Computed values

r2SCAN predicts that the Gd1 La7 O12(011) surface (space group #24) (top layer Gd, then 3 O, from the bulk band edges) has an IP of 4.64 eV.
HSE06 predicts that the Ba2 In5 P5(001) surface (space group #62) (top layer InP, then In and P, from the bulk band edges) has an IP of 4.35 eV.
r2SCAN+rVV10 gives the Cu2 Si1 Te3(010) surface (space group #9) (top layer CuSiTe2, then Cu2Te2, from the bulk band edges) an IP of 4.61 eV.
r2SCAN predicts that the (71-1) surface of Ga4SnO8 (space group C2/m) (ending in Ga4SnO8 over Ga4SnO8, from the bulk band edges) has an IP of 8.09 eV.
HSE06 predicts that the B1 Ba2 N3 Sr1(110) surface (space group #123) (top layer B1 Ba2 N3 Sr1, then B1 Ba2 N3 Sr1, from the bulk band edges) has an IP of 2.66 eV.
HSE06 gives the Heusler Ru2TiSi(111) surface (top layer a half layer of Ti, then Ru, from the bulk band edges) an IP of 3.02 eV.
HSE06 gives the (10-11) surface of CsNiI3 (space group P63/mmc) (ending in half a plane of I over Ni, from the bulk band edges) an IP of 6.88 eV.
HSE06 predicts that the (1-10) surface of Te2O3F2 (space group P-1) (ending in O over O and TeF, from the bulk band edges) has an IP of 7.21 eV.
HSE06 gives the (100) surface of Mg14CdZnO16 (space group Pmmm) (ending in Mg8O8 over Mg6CdZnO8, from the bulk band edges) an IP of 4.76 eV.
r2SCAN gives the (10-11) surface of Ba4ZrO6 (space group R-3c) (ending in O over Zr, from the bulk band edges) an IP of 5.14 eV.
r2SCAN predicts that the (001) surface of CuAu2F8 (space group P21/c) (ending in half a plane of Au2F6 over F, from the bulk band edges) has an IP of 8.15 eV.
r2SCAN+rVV10 predicts that the Ca1 N1 Sb1 Sr2(100) surface (space group #123) (top layer a half layer of SrCaN, then SrSb, from the bulk band edges) has an IP of 2.12 eV.
r2SCAN gives the Ag2 Ge1 S4 Sn1(010) surface (space group #31) (top layer 2 S, then 2 Ag, from the bulk band edges) an IP of 5.67 eV.
HSE06 predicts that the Ba1 P2 Zn2(101) surface (space group #139) (top layer a half layer of Ba, then Zn, from the bulk band edges) has an IP of 2.66 eV. In experiments on Ba1 P2 Zn2 (I4/mmm), the ionisation energy is 4.9 eV (powder, photoelectron yield spectroscopy).
HSE06 predicts that the B2 C2 Mg1(010) surface (space group #58) (top layer a half layer of Mg, then BC, from the bulk band edges) has an IP of 2.38 eV.
HSE06 gives a (10-2)-oriented surface of baylissite (K2Mg(CO3)2·4H2O) (top layer H, then K, from the bulk band edges) an IP of 6.20 eV.